Calculated properties

## EuCo5 [P6/mmm]
DFT-r2SCAN results
V/N: 14.2 Å^3/atom

## Ba2Sr2NiCu4Ga [P21/m]
DFT-r2SCAN results
magnetization M: 0.00 μ_B/atom

## SiS2 [P4_2/nmc]
DFT-r2SCAN results
formation energy per atom: -0.69 eV atom⁻¹
experiment: SiS2 (Ibam): formation enthalpy = -250.6 kJ/mol (298 K)

## Zr [I4/mcm]
DFT-r2SCAN results
formation energy per atom: 0.33 eV atom⁻¹

## Co2TcWB2 [Pmc2_1]
DFT-r2SCAN results
V/N: 9.9 Å^3/atom

## Sc3TlS5 [P2_1/m], (10-1) facet
the study of adsorption in HSE06 (starting from r2SCAN's structures) results
energy of adsorption of CO from the Heyd–Scuseria–Ernzerhof (HSE06) functional: -0.42 eV

## GaCoCe [C2/m], (20-1) facet, without spin polarization
DFT-PBEsol results
γ_surf: 1.42 J/m2

## La2O3 [R-3m]
r2SCAN, with faces that a learned potential relaxed and DFT didn't results
formation energy of a 5 nm nanoparticle from MLIP-relaxed slabs (no DFT relaxation): -3.515 eV atom⁻¹

## CaTi(BO3)2 [R-3], (10-14) surface, on: cation
DFT-r2SCAN results
remark: with the H2O split
H2O adsorption energy (ΔE_ads) at a cationic metal or metalloid center: -1.18 eV
relative energy of adsorption ΔEad(H2O) − ΔEad(NH3) at a surface metal or metalloid ion: 0.02 eV

## AlCuAu2 [Pmm2]
DFT-PBEsol results
calculated VBM–CBM gap: 0.00 eV

## SiI2 [Pnma]
r2SCAN+rVV10 results
V/N: 37.2 Å^3/atom

## HfY2Ca2CO2N2 [P4/nmm]
DFT-r2SCAN results
V/N: 13.9 Å^3/atom

## Cr2LiNaO7 [Cmcm], (100) facet
HSE06, as a correction to r2SCAN+rVV10 results
remark: the crystal distorts in a learned potential
IP_HSE06: 9.62 eV
HSE06 electron affinity of the most stable surface: 5.76 eV

## BaMgH3Cl [Pnma]
DFT-r2SCAN results
V/N: 16.9 Å^3/atom

## Ni2FeB [Pnma]
DFT-r2SCAN results
crystal density: 8.02 g/cm3
signed distance to the hull of all other phases (positive above): 37 meV atom⁻¹
E_coh: 5.24 eV atom⁻¹
electronic DOS g(EF): 0.53 per eV per atom

## Cd3SF4 [R-3m]
DD-r2SCANH with spin-orbit coupling results
calculated VBM–CBM gap: 3.06 eV

## CaLi2O2 [P6_3/mmc]
DFT-r2SCAN results
ion-clamped dielectric constant (r²SCAN): 3.17

## V3GaC [Cmcm], (011) surface
DFT-r2SCAN results
WF: 4.21 eV

## Hf2InN [P63/mmc]
DFT-HSE06 results
calculated VBM–CBM gap: 0.00 eV

## Rh12GaSb11Se12 [P3], (10-11) facet
r2SCAN+rVV10 results
γ_surf: 1.13 J/m2

## Mg16Sr15Si16 [I4mm]
DFT-r2SCAN results
bulk modulus B0: 44 GPa

## K2Zn3Se4 [Ibam], (010) surface
DFT-r2SCAN results
γ_surf: 0.34 J/m2

## AlVOs2 [Fm-3m], (110) facet
DFT-r2SCAN results
γ_surf: 3.15 J/m2

## AlHf2N MAX phase, (10-10) facet
DFT-r2SCAN results
remark: on (10−10), next to Hf
r2SCAN E_act for H2O_ads dissociation: 0.26 eV
ETS(H2O dissociation, r²SCAN): -0.6 eV

## PtNiSi [Pnma]
DFT-r2SCAN results
V/N: 12.6 Å^3/atom

## Mo2NbCrO10 [P2_1/m]
r2SCAN+U results
formation energy per atom: -2.22 eV atom⁻¹

## Bi11InPd6 [Pmm2]
DFT-r2SCAN results
calculated VBM–CBM gap: 0.00 eV

## Hf2KN3 [P-3m1]
DFT-r2SCAN results
V/N: 13.8 Å^3/atom

## VHfO3 [R-3]
DFT-r2SCAN results
G: 69 GPa
tensile modulus: 183 GPa

## Ir8Ag8O27 [P-4m2]
DFT-r2SCAN results
remark: the magnetic order is undecided
largest atom-resolved magnetic moment: 0.09 Bohr magnetons
magnetisation μ0M: 0.04 T
Fermi-level spin polarization magnitude: 19 %
energy of the lowest non-ferromagnetic order relative to the ferromagnetic state: 1 meV per magnetic atom

## M'-TaYO4 [P2/c]
DFT-HSE06 results
calculated minimum direct band gap: 6.12 eV
experiment: TaYO4 (C2/c): band gap = 5.0 eV (transmittance)

## Ta36MgSi17C18 [P-6m2]
DFT-r2SCAN results
G: 119 GPa
tensile modulus: 305 GPa